According to r²SCAN+rVV10, Ruddlesden-Popper-type Sr3Ti2O7 in which Sr is partly replaced by La and Na (1 and 1, respectively, per 2 formula units) (lowest arrangement found, stress-free, space group P1, the ideal Ruddlesden-Popper cell's axes a ≤ b) (remark: not checked against measurements) has an a-axis length of 3.865 Å, a unit cell parameter b of 3.867 Å, a c-axis lattice constant of 20.367 Å, a V/Z of 152.18 Å^3, an average M–X–M angle between connected octahedra of 168.9 degrees and a largest deviation of α, β or γ from 90° of 0.1 degrees. According to GGA-PBEsol, wurtzite AlN with Ca on 18.8% of the cation sites and compensating vacancies on 6.25% of the N sites (stress-free, one quasi-random Al39Ca9N45 cell) (remark: not checked against measurements) has a cell length a of 3.245 Å and a c-axis lattice parameter of 4.983 Å. According to GGA-PBEsol, ZnO (wurtzite), Cd content 25% of cation sites ((0001) thin film under +3% biaxial strain, one quasirandom Zn36Cd12O48 supercell) (remark: not checked against measurements) has a cell length a of 3.420 Å and a c-axis lattice parameter of 5.126 Å. According to GGA-PBEsol, AlN (wurtzite), La content 8.33% of cation sites ((0001) thin film under +1% biaxial strain, one quasirandom Al44La4N48 supercell) (remark: not checked against measurements) has a cell length a of 3.218 Å and a c-axis lattice parameter of 5.041 Å. At the DFT-LDA level, zinc blende GaN with In on 25% of the cation sites (stress-free, one quasi-random Ga36In12N48 cell) (remark: not checked against measurements) shows a cell length a of 4.575 Å. At the DFT-LDA level, wurtzite AlN co-doped with Be (25% of cation sites) and Si (25% of cation sites) (zero stress, one Al24Be12Si12N48 special quasirandom structure (SQS)) (remark: not checked against measurements) shows a cell length a of 2.982 Å and a c-axis lattice parameter of 4.795 Å. At the r²SCAN level, Na/Sc co-doped zinc-blende ZnO (4.17% Na and 4.17% Sc, as fractions of cation sites) (zero stress, one Zn44Na2Sc2O48 special quasirandom structure (SQS)) (remark: not checked against measurements) shows a cell length a of 4.581 Å. According to DFT-LDA, layered hexagonal (held flat) Al0.67Sc0.33N with Be on 2.08% of the cation sites and O on 2.08% of the anion sites (stress-free, one quasi-random Al31Sc16BeN47O cell) (remark: not checked against measurements) has a cell length a of 3.400 Å and a c-axis lattice parameter of 4.235 Å. Experiment gives SnPd2Li (Fm-3m) a = 6.264 Å (diffraction). At the GGA-PBEsol level, SnPd2Li (Fm-3m) (remark: the lattice has imaginary phonons at 295 K in one or more functionals) shows a cell length a of 6.2515 Å. According to DFT-LDA, anatase-type TiO2 with Ti-site co-doping by 1 Ga and 1 V per 8 formula units (most stable ordering identified (P-42m), optimized at zero stress, undistorted anatase axes labeled so that a ≤ b) (remark: not checked against measurements) has an a-axis length of 3.715 Å, a unit cell parameter b of 3.715 Å, a c-axis lattice constant of 9.540 Å and a V/Z of 32.91 Å^3. At the r²SCAN+rVV10 level, perovskite SrTiO3 ((110) film at -1% biaxial strain, space group Imm2, pseudocubic axes a ≤ b) (remark: not checked against measurements) shows an a-axis length of 3.891 Å, a unit cell parameter b of 3.892 Å, a c-axis lattice constant of 3.858 Å, a V/Z of 58.42 Å^3, an average M–X–M angle between connected octahedra of 172.0 degrees and a largest deviation of α, β or γ from 90° of 1.0 degrees. At the DFT-LDA level, charge-compensated Al/Gd co-doped polar orthorhombic Hf0.5Zr0.5O2 (Pca2_1) with Al on 6.25% and Gd on 6.25% of cation sites and vacancies on 3.12% of O sites (zero stress, one Hf14Zr14Al2Gd2O62 special quasirandom structure (SQS)) (remark: not checked against measurements) shows a cell length a of 5.177 Å, a b-axis lattice parameter of 5.012 Å and a c-axis lattice parameter of 5.020 Å. At the r²SCAN level, sphalerite-structure ZnO:Ca (25 at.% of cations) (zero stress, one Zn36Ca12O48 special quasirandom structure (SQS)) (remark: not checked against measurements) shows a cell length a of 4.698 Å. At the r²SCAN level, wurtzite GaN co-doped with Mg (12.5% of cation sites) and Ge (12.5% of cation sites) (zero stress, one Ga36Mg6Ge6N48 special quasirandom structure (SQS)) (remark: not checked against measurements) shows a cell length a of 3.200 Å and a c-axis lattice parameter of 5.193 Å. According to DFT-LDA, AlN (wurtzite), Sc content 27.1% of cation sites (zero stress, one Al35Sc13N48 special quasirandom structure (SQS)) has a cell length a of 3.211 Å and a c-axis lattice parameter of 4.948 Å. According to GGA-PBEsol, zinc blende GaN with B on 16.7% of the cation sites (stress-free, one quasi-random Ga40B8N48 cell) (remark: not checked against measurements) has a cell length a of 4.349 Å. According to r²SCAN+rVV10, charge-compensated Gd/Ge co-doped polar orthorhombic HfO2 (Pca2_1) with Gd on 12.5% and Ge on 6.25% of cation sites and vacancies on 3.12% of O sites (zero stress, one Hf26Gd4Ge2O62 special quasirandom structure (SQS)) (remark: not checked against measurements) has a cell length a of 5.237 Å, a b-axis lattice parameter of 5.083 Å and a c-axis lattice parameter of 5.100 Å. According to r²SCAN, In,Ta-codoped polar orthorhombic Hf0.5Zr0.5O2 (Pca2₁) with 12.5% In and 12.5% Ta on the cation sites (zero stress, one Hf12Zr12In4Ta4O64 special quasirandom structure (SQS)) (remark: not checked against measurements) has a cell length a of 5.272 Å, a b-axis lattice parameter of 5.036 Å and a c-axis lattice parameter of 5.078 Å. According to DFT-LDA, the polar Pca2₁ phase of Hf0.5Zr0.5O2 with 6.25 cat.% Ba and compensating vacancies on 3.12% of O sites ((111) thin film under -2% biaxial strain, one quasirandom Hf15Zr15Ba2O62 supercell) (remark: not checked against measurements) has a cell length a of 5.201 Å, a b-axis lattice parameter of 4.953 Å and a c-axis lattice parameter of 5.030 Å. According to GGA-PBEsol, polar orthorhombic (Pca21) ZrO2 with La on 6.25% of the cation sites and compensating vacancies on 1.56% of the O sites ((001) film at -1% biaxial strain, one quasi-random Zr30La2O63 cell) (remark: not checked against measurements) has a cell length a of 5.231 Å, a b-axis lattice parameter of 5.025 Å and a c-axis lattice parameter of 5.152 Å. At the r²SCAN level, GaN in the layered hexagonal phase, with the layers constrained to be flat (epitaxial constraint: wurtzite-phase (0001), biaxial strain -3%) (remark: not checked against measurements) shows a cell length a of 3.088 Å and a c-axis lattice parameter of 5.958 Å. According to DFT-LDA, polar orthorhombic (Pca21) Hf0.5Zr0.5O2 with Mg on 3.12% of the cation sites and compensating vacancies on 1.56% of the O sites ((001) film at +3% biaxial strain, one quasi-random Zr16Hf15MgO63 cell) (remark: not checked against measurements) has a cell length a of 5.343 Å, a b-axis lattice parameter of 5.145 Å and a c-axis lattice parameter of 4.934 Å. According to HSE, wurtzite Al0.75Sc0.25N doped with Mg on 6.25% of cation sites and charge-compensated by vacancies on 2.08% of the N sites (zero stress, one Al33Sc12Mg3N47 special quasirandom structure (SQS)) (remark: not checked against measurements) has a cell length a of 3.249 Å and a c-axis lattice parameter of 4.991 Å. At the GGA-PBEsol level, (Al + Ta)-doped rutile TiO2 (8-f.u. cell, Ti sites substituted with 1 Al and 1 Ta) (energetically preferred among sampled configurations, (110) thin film coherent with SnO2, P1 structure, axes a ≤ b of the rutile parent cell) (remark: not checked against measurements; functionals give different space groups; for one orientation of the dopants) shows an a-axis length of 4.609 Å, a unit cell parameter b of 4.609 Å, a c-axis lattice constant of 3.211 Å, a V/Z of 34.01 Å^3 and a largest deviation of α, β or γ from 90° of 4.3 degrees.